First-principles data

| compound | space group | case | method | remark | result | measured |
|---|---|---|---|---|---|---|
| Ga3 Ge2 Mg3 Pt1 | P-62m | - | PET-MAD-S 1.6 (machine-learned potential) | - | C44 20.43 GPa; ν_VRH 0.357; polycrystalline P-wave velocity 3.961 km s⁻¹; transverse elastic wave velocity in the polycrystal 1.869 km s⁻¹; Debye temperature ΘD from the average sound velocity 240.1 K | - |
| Fe1 Si2 | C2/m | - | DFT-LDA | - | cell volume per atom 11.7 A^3/atom | Fe1 Si2 (P4/mmm): volume 12.47 Å³/atom (diffraction) |
| Hg1 K2 Si1 Te4 | I-42m | - | LDA (VWN) | - | theoretical minimum direct band gap 0.852 eV | - |
| TiMoCr2N4 | Pmm2 | at 4.5 GPa | r2SCAN meta-GGA | - | optical reflectance for 589 nm light 56.86 %; real part of the complex refractive index at 589 nm 2.681; extinction coefficient κ (λ = 589 nm) 3.362; real part of the complex refractive index at 193 nm 2.196; extinction coefficient κ (λ = 193 nm) 1.783 | - |
| Al3B5N5As3 | P3m1 | - | r2SCAN+rVV10 | - | E_f -0.16 eV/atom | - |
| Li2AgAuAs4 | P1 | - | HSE06 hybrid DFT | - | theoretical minimum direct band gap 0.806 eV | - |
| Pt1 Se3 Te1 V1 | Pm | - | rev-vdW-DF2 | - | density of states within about 0.2 eV of the Fermi energy 0.441 states/eV per atom; degree of spin polarisation around EF 57.87 %; largest single-site spin moment (m_max) 1.045 μ_B | - |
| H4 Mg1 Na2 | I4/mmm | - | DFT (PBEsol) | - | theoretical minimum direct band gap 3.831 eV | - |
| Al5Sb3As2 | C2 | - | HSE06 hybrid DFT | doubtful | me* 0.33 m₀ | - |
| Ga1 Ni5 P1 | P4/mmm | under biaxial strain of -0.8% in the (100) plane | HSE06 hybrid DFT | - | density of states within about 0.2 eV of the Fermi energy 0.097 states/eV per atom; strain energy 1.422 meV/atom; direction-averaged in-plane stress σip (positive for tension) -2.579 GPa | - |
| Al1 Ga2 N3 | P3m1 | under biaxial strain of +2% in the (0001) plane | HSE06 hybrid DFT | - | a-axis lattice constant 3.220 angstrom; unit cell dimension c 15.20 angstrom; crystallographic density Dx 5.074 g/cm^3; average nearest-neighbor distance ⟨dNN⟩ 1.933 angstrom; shortest Al–X distance (X in the first shell) 1.895 angstrom; maximum first-shell bond length around aluminum 1.937 angstrom | - |
| ordered Ba₀.₅Sr₂.₅Au₂Zn₂As₄ | C2/m | P = 0.5 GPa | r2SCAN meta-GGA | - | maximum first-shell bond length around gold 2.565 angstrom; relative volume change -0.843 % | - |
| Pt6AgAuZn4 | I4/mmm | - | BEEF-vdW | - | density of states within about 0.4 eV of the Fermi energy 0.305 states/eV per atom | - |
| C₂H₆Zn | P2₁/c | - | rVV10 | - | cell volume per atom 9.6 A^3/atom | volume 10.61 Å³/atom (150 K, diffraction) |
| Mg2HgZnS4 | R3m | R3m order with 20% unlike pairs | PET-OMat-S (machine-learned potential) | - | cell volume per atom 23.3 A^3/atom | - |
| Bi1 Cr1 S2 | C2/m | - | HSE12s | - | density of states within about 0.4 eV of the Fermi energy 0.115 states/eV per atom; largest single-site spin moment (m_max) 3.010 μ_B | - |
| Cu3 Nb1 | I4/mmm | - | r2SCAN meta-GGA | - | density of states within about 0.2 eV of the Fermi energy 0.350 states/eV per atom; mean magnitude of the group velocity on the Fermi surface 4.314 10⁵ m/s | - |
| CrRuBr6 | C2/m | - | rev-vdW-DF2 | - | cell volume per atom 25.7 A^3/atom | - |
| Cd2 K2 Sr1 Te4 | C2/m | - | HSE06 hybrid DFT | - | shortest Te–X distance (X in the first shell) 2.773 angstrom; maximum first-shell bond length around tellurium 2.976 angstrom | - |
| Pt2Ni2Ru3Rh | I4mm | - | r2SCAN meta-GGA | - | cell volume per atom 13.3 A^3/atom | - |
| Co3 Nb1 Ru4 | Cmm2 | P = 1.5 GPa | TASK | - | magnetic moment 0.55 μB per atom | - |
| Co2Al2Cu3 | I4mm | - | r2SCAN meta-GGA | - | magnetic moment 0.33 μB per atom | - |
| Co5 Mo1 Ti6 | Immm | - | PBEsol+DMFT | - | largest lasting magnetic moment of any d shell in the paramagnetic regime 0.431 μ_B; largest instantaneous d-shell magnetic moment 1.695 μ_B; quasiparticle mass enhancement factor m*/mb 1.575 | - |
| PbGeSi4N8 | I-4 | - | HSE06 hybrid DFT | - | crystallographic density Dx 5.522 g/cm^3; average nearest-neighbor distance ⟨dNN⟩ 1.762 angstrom; a-axis lattice constant 6.666 angstrom; unit cell dimension c 6.824 angstrom; Pb-site bond length averaged over the 4 nearest neighbours 2.057 angstrom | - |